1. SiO2 (P3121), at 5 GPa: PET-OMat-S (machine-learned potential) volume 11.9 Å³ per atom [experiment: SiO2 (P3221) at ambient pressure: volume = 12.55 Å³/atom (diffraction)]
2. K3TaO8 (I-42m): PET-OMat-S (machine-learned potential) volume 16.0 Å³ per atom
3. SrLaNiO4 (Cmcm): PW91 volume 13.2 Å³ per atom
4. SnGe6C (P3m1), +3% [0001] uniaxial strain: DFT-LDA volume 20.5 Å³ per atom
5. ZrS2 (P2_1/c): GFN1-xTB (tight binding) volume 21.1 Å³ per atom
6. TaNb2 (Fmmm), -2.4% equibiaxial strain in (001): PET-MAD-S 1.6 (machine-learned potential) volume 18.0 Å³ per atom
7. In3NPAs (P3m1): DFT-LDA volume 22.5 Å³ per atom
8. SnPbSi2Ge4 (I-4), +1% biaxial strain in the (001) plane: DFT (PBE) volume 26.5 Å³ per atom
9. AuPdNi2 (I-4m2): PET-OMat-S (machine-learned potential) volume 13.8 Å³ per atom
10. Cs2LiYF6 (Fm-3m): DFT-LDA volume 15.6 Å³ per atom
11. Cr2O5 (Pmmn): DFT-LDA (remark: doubtful: it relaxed to a cell whose proportions differ from the given one's by over 8%) volume 11.4 Å³ per atom
12. RhNiCu (I4mm), +2% biaxial strain in the (001) plane: PET-OMat-S (machine-learned potential) volume 12.5 Å³ per atom
13. Cd2TeS (Cm): Stillinger-Weber (force field) volume 29.1 Å³ per atom
14. CaSrO2 (P4/mmm): DFT (PBEsol) volume 15.4 Å³ per atom
15. GeSnO4 (Cmmm), -3% [010] uniaxial strain: DFT (PBEsol) volume 10.5 Å³ per atom
16. Cs2TlAsBr6 (Fm-3m): DFT (PBE) volume 39.6 Å³ per atom
17. Pd4GeSi3 (P2_1): optB88-vdW volume 15.8 Å³ per atom
18. Cd3ZnTe4 (Cm), +1.5% equibiaxial strain in (001): DFT (PBEsol) volume 33.0 Å³ per atom
19. TaVSe5 (Pmm2): PET-MAD-S 1.6 (machine-learned potential) volume 31.9 Å³ per atom
20. BaCrSb2 (I4/mmm): DFT (PBEsol) volume 30.0 Å³ per atom
21. Fe2ZrSi2 (I4/mmm): MACE-MPA-0 (machine-learned potential) volume 14.0 Å³ per atom
22. SnMoTe4 (P2/m): rev-vdW-DF2 volume 28.7 Å³ per atom
23. SiGe (P6_3mc): Tersoff (force field) volume 21.3 Å³ per atom
24. SnGe2 (C2/m), +2% equibiaxial strain in (001): DFT (PBEsol) volume 27.2 Å³ per atom